Simulation summary

Zr4PdAu [I422] by DFT (LDA) → bulk modulus 150 GPa
SnPtS3Se [Cm], +3% uniaxial strain along [001] by HSE06+D3(BJ) → lowest optical phonon at the zone centre (negative if imaginary) 94.36 cm⁻¹
PtPdTl [C2/m] by DFT-PBEsol → bulk modulus 165 GPa
ilmenite-type magnesium metagermanate, -2% uniaxial strain along [0001] by rigid-ion Morse (force field) → volume 9.8 Å³ per atom; vs lab value: unstrained MgGeO3 (R-3): volume = 9.67 Å³/atom (diffraction)
W2Ti2S7Se [P3m1], -1.5% biaxial strain in the (0001) plane by DFT (LDA) → density of states within about 0.4 eV of the Fermi level 0.286 states/eV per atom
PbSi2Ge2 [Cm] by HSE12s → volume 24.5 Å³ per atom
GaSb (gallium(III) antimonide) [P42/mnm] by MACE-MPA-0+D3(BJ) (machine-learned potential) (remark: without LO-TO splitting) → highest zone-center phonon 221 cm⁻¹; vs lab value: GaSb (zinc blende, F-43m): highest zone-centre phonon = 225.6 cm⁻¹ (Raman scattering)
BaMgTe2 [P4/mmm] by DFT-PBEsol (remark: doubtful: the cell and its end members may not have kept one structure) → energy of mixing from BaTe and MgTe in the Fm-3m structure 233.4 meV/atom
LaCoPoO6 [P312], +4.5% biaxial strain in the (0001) plane by HISS → calculated smallest direct gap 3.471 eV
Ti2V2Pt [I4/mmm] by DFT (r2SCAN) → density of states within about 0.2 eV of the Fermi level 0.944 states/eV per atom, Drude plasma energy (mean over directions) 4.278 eV, Drude plasma energy (in the basal plane) 4.749 eV, Drude plasma energy (along c) 3.131 eV, resistivity times mean free path, ρλ (mean over directions) 9.247 10⁻¹⁶ Ω m², resistivity times mean free path, ρλ (in the basal plane) 7.662 10⁻¹⁶ Ω m²
Ir (iridium) [R-3m] by DFT-PBEsol → density of states within about 0.2 eV of the Fermi level 1.041 states/eV per atom, mean Fermi velocity 5.491 10⁵ m/s, Drude plasma energy (mean over directions) 8.441 eV, Drude plasma energy (in the basal plane) 8.867 eV, Drude plasma energy (along c) 7.518 eV, resistivity times mean free path, ρλ (mean over directions) 4.596 10⁻¹⁶ Ω m²; vs lab value: Ir (Fm-3m): product of resistivity and mean free path = 3.8 10⁻¹⁶ Ω m² (film, 295 K, by Fuchs' model, Fuchs-Sondheimer fit of resistivity against thickness)
TiGe [Cmcm] by OFR2 → volume 17.6 Å³ per atom
MoNi [P4/nmm], on the lattice of TaNi by r2SCAN+rVV10 → density of states within about 0.2 eV of the Fermi level 1.367 states/eV per atom, mean Fermi velocity 2.118 10⁵ m/s
Pd2Au2Sn [I4/mmm], on the lattice of Pd2Au2Al by DFT (r2SCAN) → resistivity from phonons at 300 K (in the basal plane) 5.854 μΩ cm, resistivity from phonons at 300 K (along c) 6.480 μΩ cm, electron-phonon coupling constant λ 0.258, electrons' mean free path at 300 K 18.25 nm
KNaMg2As2 [P4mm] by SCAN (remark: doubtful: it includes the strain energy of another functional's geometry) → formation energy -0.77 eV per atom
TlCdFCl2 [P21/m] by hybrid DFT (HSE06) → calculated band gap 4.50 eV
HfSH2 [R3m] by DFT (r2SCAN) → shear modulus (Hill average) 87.09 GPa, Young's modulus (Hill average) 213.9 GPa, elastic constant C11 274.4 GPa, elastic constant C12 82.88 GPa, elastic constant C13 47.08 GPa, elastic constant C33 279.3 GPa
TiSn3Se8 [P2/m] by rVV10 → lowest optical phonon at the zone centre (negative if imaginary) -82.17 cm⁻¹
Ni5PtB6 [Cm] by PET-OMat-S (machine-learned potential) → shear modulus (Hill average) 55.62 GPa, Young's modulus (Hill average) 151.9 GPa, highest zone-centre vibration of the computed cell 741.1 cm⁻¹, energy of mixing from PtB and NiB in the R-3m structure 7.109 meV/atom, Poisson's ratio (Hill average) 0.365, longitudinal speed of sound in a polycrystal 5.658 km/s
Sn3PtS6Se2 [P3m1], +2.4% uniaxial strain along [11-20], other dimensions held by rVV10 → energy relative to the unstrained cell 4.816 meV/atom, uniaxial stress, positive in tension 2.657 GPa
rock-salt magnesium selenide, +4.5% biaxial strain in the (110) plane, other dimensions held by DFT (r2SCAN) → mean distance to the nearest neighbour 2.794 Å, shortest distance from Mg to its first shell of neighbours 2.794 Å, longest distance from Mg to its first shell of neighbours 2.855 Å
WV3N4 [Pmm2] by DFT-PBEsol → density of states within about 0.2 eV of the Fermi level 0.326 states/eV per atom, shear modulus (Hill average) 280.1 GPa, Young's modulus (Hill average) 671.3 GPa, Poisson's ratio (Hill average) 0.199, longitudinal speed of sound in a polycrystal 8.964 km/s, transverse speed of sound in a polycrystal 5.497 km/s
Ag2HgZrTe4 [I-42m] by PET-OMat-S (machine-learned potential) (remark: without LO-TO splitting) → highest zone-center phonon 210 cm⁻¹
Mg4InGaNb2N8 [Pm] by HSE06+BSE → binding energy of the lowest direct exciton 0.506 eV, refractive index at 589 nm with excitons 2.489